Q: What does MACE-MPA-0 (machine-learned potential) give for ScY2AlO6 in C2/m?
A: The bulk modulus is 164 GPa.

Q: What does SevenNet-0+D3(BJ) (machine-learned potential) give for ordered Hf0.75Ti0.25Se2 in P1, triclinic?
A: The volume is 21.6 Å³/atom.

Q: What does rev-vdW-DF2 give for ilmenite-type zinc metasilicate?
A: The formation energy is -2.33 eV/atom.
Experiment gives ZnSiO3 (phase not stated) a formation enthalpy of -1260 kJ/mol (298 K).

Task: estimate the HISS+SOC result for Ta3P5 in Cmcm, orthorhombic.
Answer: density of states within about 0.4 eV of the Fermi level 0.410 states/eV per atom

Task: estimate the DFT-r2SCAN result for ordered In0.2Al0.8Sb0.2As0.8 in R3m, rhombohedral.
Answer: density 4.242 g/cm³, mean distance to the nearest neighbour 2.494 Å, lattice constant a 4.144 Å, lattice constant c 50.87 Å and mean distance from the Sb site to its 4 nearest neighbours 2.614 Å

Task: estimate the DFT-r2SCAN result for HfPd2Mn in I4/mmm, tetragonal (remark: doubtful: differences from other cells or methods may come from unequal k-meshes, smearings or other settings; without LO-TO splitting).
Answer: highest zone-center phonon frequency 208 cm-1

Task: estimate the DFT-r2SCAN result for In2AlP2As in I-4m2, tetragonal (+1.6% biaxial strain in the (001) plane).
Answer: energy relative to the unstrained cell 3.857 meV/atom and mean in-plane stress, positive in tension 1.552 GPa

Task: estimate the DFT-r2SCAN result for Zr3GeO8 in I-42m (+2% biaxial strain in the (110) plane).
Answer: lattice constant a 5.027 Å, lattice constant c 10.70 Å, density 5.827 g/cm³, mean distance to the nearest neighbour 1.948 Å, shortest distance from Ge to its first shell of neighbours 1.772 Å and longest distance from Ge to its first shell of neighbours 1.791 Å
When unstrained Zr3GeO8 (I-42m) is measured, a = 5.005, c = 10.452 Å (diffraction).

Task: estimate the DFT-r2SCAN result for NbB4 in P63/mmc, hexagonal.
Answer: density 5.144 g/cm³, mean distance to the nearest neighbour 1.837 Å, lattice constant a 2.980 Å, lattice constant c 11.43 Å and mean distance from the Nb site to its 8 nearest neighbours 2.378 Å

Q: What does MACE-MPA-0 (machine-learned potential) give for Cd2HgCu2S5 in R3m?
A: The shear modulus (Hill average) is 17.15 GPa, the Young's modulus (Hill average) is 46.63 GPa, the elastic constant C11 is 78.01 GPa, the elastic constant C12 is 43.03 GPa, the elastic constant C13 is 38.04 GPa and the elastic constant C33 is 107.0 GPa.

Task: estimate the MACE-MPA-0 (machine-learned potential) result for KTlGe in P-6m2.
Answer: formation energy -0.01 eV/atom

Q: What does r2SCAN+D4 give for In3N2P in P3m1, trigonal (+2% uniaxial strain along [11-20])?
A: The volume is 18.5 Å³/atom.